First-principles data

Cu2CdGeS4 [P-42c] / DFT (r2SCAN) / least direct gap in r2SCAN, from whose bands the model starts 0.79 eV; vs measured: Cu2CdGeS4 (orthorhombic wurtzite-like, Pmn21): band gap 2.05 eV (quoted from earlier experiment)
CsAgBr2 [Cmcm] / optB86b-vdW / formation energy -1.11 eV per atom
Cs2NiI6 [I4/mmm] / hybrid DFT (HSE06) / calculated band gap 0.93 eV
NaCdSb [F-43m], temperature: 300 / Boltzmann equation in r²SCAN / mean lattice thermal conductivity in r2SCAN at 300 K 2.05 W/(m K) / lattice thermal conductivity in its worst direction at 300 K by the Boltzmann equation in r2SCAN 2.05 W/(m K) / ratio of the best direction's lattice thermal conductivity to the worst's at 300 K by the Boltzmann equation in r2SCAN 1.00 / mean width of the phonons, as a share of their frequency, at 300 K by the Boltzmann equation in r2SCAN 2.8 % / share of the lattice thermal conductivity that is tunnelling between modes at 300 K by the Boltzmann equation in r2SCAN 2 %
Rb2Li2ZrTe4 [P42/mcm] / DFT (r2SCAN) / formation energy -1.22 eV per atom
Na2Li2Cu4S5 [R-3m], wavelength: 800, thickness: 10 / r²SCAN, from the optical spectrum / plasma energy of the free electrons 3.01 eV
Cu2Te [P-3m1] / r²SCAN+rVV10 / volume 18.7 Å³ per atom
BiCdO2I [Cmcm] / r²SCAN, of the electrons alone, at long wavelengths / birefringence 0.154 / refractive index 2.434